Sr2CuFeO3Se [P4/nmm, No. 129]
functional: PET-OMat-S (machine-learned potential)
remark: without LO-TO splitting
highest optical phonon frequency at Γ: 613 1/cm

Ta3Hf4 [I4/mmm, No. 139]
functional: DFT-PBEsol
remark: without LO-TO splitting
highest optical phonon frequency at Γ: 151 1/cm

In4B2P3As3 [P3m1, No. 156]
functional: PET-OMAD-S (machine-learned potential)
remark: without LO-TO splitting
highest optical phonon frequency at Γ: 696 1/cm

Ta6C [P-31m, No. 162]
functional: DFT-r2SCAN
remark: without LO-TO splitting
highest optical phonon frequency at Γ: 703 1/cm

PbSn2ZnSe4 [P4mm, No. 99]
functional: PET-MAD-S 1.6 (machine-learned potential)
remark: without LO-TO splitting
highest optical phonon frequency at Γ: 184 1/cm

Au6In2Sn [C2/m, No. 12]
functional: PET-MAD-S 1.6 (machine-learned potential)
remark: without LO-TO splitting
highest optical phonon frequency at Γ: 142 1/cm

BaNbAs2O8 [P-3m1]
functional: MACE-MPA-0 (machine-learned potential)
remark: without LO-TO splitting
highest optical phonon frequency at Γ: 853 1/cm

K2ScTlF6 [R3, No. 146]
functional: PET-MAD-S 1.6+D3(BJ) (machine-learned potential)
remark: without LO-TO splitting
highest optical phonon frequency at Γ: 533 1/cm

AgCo2SbTe4 [I-42m]
functional: DFT-PBEsol
remark: without LO-TO splitting
highest optical phonon frequency at Γ: 260 1/cm

Ca2NbO4 [I4/mmm, No. 139]
functional: MACE-MPA-0 (machine-learned potential)
remark: without LO-TO splitting
highest optical phonon frequency at Γ: 636 1/cm

RuCo2NiAl2 [P3m1, No. 156]
functional: PET-OMat-S (machine-learned potential)
remark: without LO-TO splitting
highest optical phonon frequency at Γ: 383 1/cm

Li2YSbS4 [I-4m2, No. 119]
functional: DFT-PBEsol
remark: without LO-TO splitting
highest optical phonon frequency at Γ: 284 1/cm

Ru4Co2PtNi [Amm2, No. 38]
functional: PET-OMat-S (machine-learned potential)
remark: without LO-TO splitting
highest optical phonon frequency at Γ: 246 1/cm

ordered In0.5Al0.5Sb0.5As0.5 [Pmm2, No. 25]
functional: DFT (LDA)
remark: without LO-TO splitting
highest optical phonon frequency at Γ: 333 1/cm

Ti3Ru [Pm-3n, No. 223]
functional: DFT-PBEsol
remark: without LO-TO splitting
highest optical phonon frequency at Γ: 331 1/cm

Nb3PdO8 [Cm, No. 8]
functional: SevenNet-0 (machine-learned potential)
remark: without LO-TO splitting
highest optical phonon frequency at Γ: 917 1/cm

VRhTe [F-43m, No. 216]
functional: DFT-PBEsol
remark: without LO-TO splitting
highest optical phonon frequency at Γ: 185 1/cm

Hf2Sn3S4Se6 [P3m1, No. 156]
functional: PET-OMat-S+D3(BJ) (machine-learned potential)
remark: without LO-TO splitting
highest optical phonon frequency at Γ: 329 1/cm

Mg5SnS5Se [Pm, No. 6]
functional: PET-OMat-S (machine-learned potential)
remark: without LO-TO splitting
highest optical phonon frequency at Γ: 346 1/cm

CoNi3Al2 [P4mm, No. 99]
functional: MACE-MPA-0 (machine-learned potential)
remark: without LO-TO splitting
highest optical phonon frequency at Γ: 286 1/cm

Fe3Ni4Si [I4/mmm, No. 139]
functional: PET-OMat-S (machine-learned potential)
remark: without LO-TO splitting
highest optical phonon frequency at Γ: 320 1/cm

ordered Ga0.6Al0.4As0.4Sb0.6 [I-4m2, No. 119]
functional: MACE-MPA-0 (machine-learned potential)
remark: without LO-TO splitting
highest optical phonon frequency at Γ: 308 1/cm

MoCu3Te4 [P-43m, No. 215]
functional: DFT-PBEsol
remark: without LO-TO splitting
highest optical phonon frequency at Γ: 244 1/cm

YScTl2Se4 [P2/m, No. 10]
functional: PET-OMat-S (machine-learned potential)
remark: without LO-TO splitting
highest optical phonon frequency at Γ: 221 1/cm

MoTiCSi [R3m, No. 160]
functional: PET-MAD-S 1.6 (machine-learned potential)
remark: without LO-TO splitting
highest optical phonon frequency at Γ: 627 1/cm

NbCo6Ti5 [Cmmm]
functional: SevenNet-l3i5 (machine-learned potential)
remark: without LO-TO splitting
highest optical phonon frequency at Γ: 197 1/cm

carbon disulphide [P42/mnm, No. 136], at 2 GPa
functional: rVV10
remark: without LO-TO splitting
highest optical phonon frequency at Γ: 1485 1/cm
experiment: CS2 (Cmce) at ambient pressure: highest zone-centre phonon 1530 cm⁻¹ (ATR infrared)

thallium hexachlorostannate [Fm-3m, No. 225], -1.5% (001) biaxial strain
functional: DFT-PBEsol
remark: without LO-TO splitting
highest optical phonon frequency at Γ: 310 1/cm

Sr2TeI2 [R-3m, No. 166]
functional: MACE-MPA-0+D3(BJ) (machine-learned potential)
remark: without LO-TO splitting
highest optical phonon frequency at Γ: 150 1/cm

Y2Co2In [P4/mbm]
functional: DFT-PBEsol
remark: without LO-TO splitting
highest optical phonon frequency at Γ: 261 1/cm

FeCoNi3 [R3m]
functional: MEAM (force field)
remark: without LO-TO splitting
highest optical phonon frequency at Γ: 291 1/cm

AgAlSiO4 [I-4]
functional: DFT-PBEsol
remark: without LO-TO splitting
highest optical phonon frequency at Γ: 955 1/cm